Computed values

compound, symmetry, case, functional, mean atomic volume [Å^3/atom], experiment
Ga2AlNP2, Imm2, -2% biaxial strain in the (001) plane, LDA, 15.9, -
TaN (tantalum mononitride), Pm-3m, -, SCAN, 12.5, TaN (P6/mmm): volume 11.28 Å³/atom (diffraction)
MgHfIr2, Fm-3m, -, AM05+SOC, 15.7, -
AcInF6, R-3m, at 8 GPa, CHGNet 0.3.0 (machine-learned potential), 13.4, -
MgLaNi2Sb2, P-3m1, -, HSE06, 20.0, -
Ga2Al2PAs3, Fmm2, -0.75% biaxial strain in the (001) plane, OFR2, 21.8, -
ordered Ge1.5Si1.5C, Cm, -, BLYP, 16.9, -
Pt3Au6ZnHg2, Cmm2, -2% biaxial strain in the (100) plane, HSEsol, 16.5, -